Calculated properties

| crystal | symmetry | expt. | theory | remark | ΔH_f [eV per atom] |
|---|---|---|---|---|---|
| NbTaMo2Si4 | Pmmm | - | DFT (PBE) | doubtful: it includes the strain energy of another functional's geometry | -0.15 |
| TiPtSi2 | Pmn21 | - | PET-MAD-S 1.6 (machine-learned potential) | - | -0.59 |
| HfMo2N3 | P-3m1 | - | SCAN | doubtful: it includes the strain energy of another functional's geometry | -0.81 |
| Ce2HfO6 | Immm | - | MACE-MPA-0 (machine-learned potential) | - | -3.60 |
| ZrSiO4 | C2 | ZrSiO4 (phase not stated): formation enthalpy -2024 kJ/mol (single crystal, 298.15 K, derived from oxide decomposition equilibrium) | SevenNet-0 (machine-learned potential) | - | -3.00 |
| Mo5As4 | I4/m | - | SCAN | doubtful: it includes the strain energy of another functional's geometry | -0.31 |
| cadmium telluride | P63mc | CdTe (F-43m): formation enthalpy -92.47 kJ/mol | MACE-MPA-0 (machine-learned potential) | - | -0.49 |
| TaV2W3 | Cmmm | - | DFT (r2SCAN) | doubtful: it includes the strain energy of another functional's geometry | -0.03 |
| CoPt | Imm2 | CoPt (P4/mmm): formation enthalpy -25 kJ/mol (thermochemical compilation) | MACE-MPA-0 (machine-learned potential) | - | -0.07 |
| Hf2ZrSn3N8 | P1 | - | r2SCAN+D3(BJ)-ATM | doubtful: it includes the strain energy of another functional's geometry | -0.73 |
| MgZn2O3 | C2 | - | DFT (PBE) | - | -1.84 |
| VIr2NiSi4 | P4/mmm | - | DFT (PBE) | - | -0.34 |
| LuTlSSe | R3m | - | PW91 | doubtful: it includes the strain energy of another functional's geometry | -1.39 |
| NaAgO | I4/mmm | - | WC | doubtful: it includes the strain energy of another functional's geometry | -0.79 |
| RuCoPtSi6 | I4mm | - | DFT (PBE) | - | -0.40 |
| GeSn2SiO8 | Cmm2 | - | DFT (r2SCAN) | doubtful: it includes the strain energy of another functional's geometry | -2.09 |